Calculations on delafossite CuInO2 in R-3m (+1.5% [11-20] uniaxial strain, lateral dimensions fixed) with r2SCAN yield a strain energy of 1.777 meV per atom and a uniaxial stress (+ tensile, − compressive) of 2.737 GPa.

Calculations on HSbS2 in C2/m (biaxial ε∥ = +2.4%, (010) plane) with r2SCAN+D3(BJ) yield a calculated band-gap energy of 1.54 eV.

With PBE0, we obtain for KLiZnSe2 in I-4m2 (with the lattice vectors of KLiZnS2) a calculated direct band gap of 3.937 eV.

Calculations on PbSnO3 in R-3 with HSE06 yield a calculated band-gap energy of 4.32 eV. Experiment gives PbSnO3 (Fd-3m) a band gap of 2.8 eV (powder, UV-vis diffuse reflectance).

Calculations on BaAu2O2 in I41/amd with PBEsol (remark: without LO-TO splitting) yield a maximum zone-center phonon frequency (no LO-TO splitting) of 543 cm^-1.

Calculations on TiNb2Al9 in Fmmm (external pressure of 2.5 GPa) with r2SCAN yield an a of 5.385 Å, a b lattice parameter of 8.528 Å, a unit cell dimension c of 16.15 Å, a density ρ of 4.269 g/cc, a mean nearest-neighbor separation of 2.682 Å and a shortest Ti–neighbor distance in the first coordination shell of 2.667 Å.

Calculations on gamma-GaSe in R3m (under uniaxial strain of +2% in the [1-100] direction) with SevenNet-l3i5+D3(BJ) (machine-learned potential) yield a minimum optical phonon frequency ω_min at the Γ point (imaginary modes negative) of 45.67 cm^-1.

With r2SCAN+rVV10+SOC, we obtain for Lu2RuNi3 in R-3m a calculated band-gap energy of 0.00 eV.

Calculations on SnGe5N8 in Pm with r2SCAN yield a mean separation ⟨d⟩ between germanium and its 4 closest neighbors of 1.850 Å.

With HSE06, we obtain for SrZrP2O8 in C2/m a calculated band-gap energy of 5.91 eV.

Calculations on Ti2TaMo3 in Cmmm (under uniaxial strain of +2% in the [100] direction) with OFR2 yield an average volume per atom of 15.9 A^3/atom.

With PBEsol, we obtain for Na2Mg2SbBi in P4mm an average volume per atom of 27.7 A^3/atom.